Calculated properties

formula; space group; theory; result; measured
Au2Y3; P4/mbm; DFT (r2SCAN); mean atomic volume 25.3 Å³/atom; volume 25.38 Å³/atom (293 K, diffraction)
Au3PdMg4; R-3m; DFT (r2SCAN); "σ_abs/V for a small spherical nanoparticle in water at λ = 400–700 nm 13 μm²/μm³; σ_abs/V for a small spherical nanoparticle in water at λ = 700–1350 nm 2.3 μm²/μm³"; -
In6Ag3Ba2; P-62m; DFT (r2SCAN); ΔHf -0.37 eV per atom; -
ZrMgY2; P4/mmm; DFT (r2SCAN); bulk modulus B0 47 GPa; -
C8H14F3PS; P-1; r2SCAN+rVV10; "effective mass mn* for electrons 2° away from [01−1] 3.9 m_0; effective mass mn* for electrons 16° away from [1−1−1] 46 m_0"; -
NbNa3O4; C2/m; DFT (r2SCAN); "hole effective mass at 18° from the c axis 8.1 m_0; effective mass of holes at 18° to the bc-plane normal 17 m_0; effective hole mass parallel to b 23 m_0"; -
UPuCl6; R-3; r2SCAN+U; magnetization 0.37 T; -
C22H4F8O2; P-1; r2SCAN+rVV10; effective mass of electrons 3.40 m_0; -